Simulation summary

Crystal & Symmetry & System & Theory & Average volume per atom [Å3/atom] & experimental value \\
\hline
Mo1 Nb1 S8 W2 & P3m1 & under biaxial strain of -3% in the (0001) plane & GFN1-xTB (tight binding) & 16 & - \\
yttrium monoaluminate (YAlO$_{3}$) & R-3c & - & PW91 & 10 & YAlO3 (P63/mmc): volume = 12.34 Å³/atom (diffraction) \\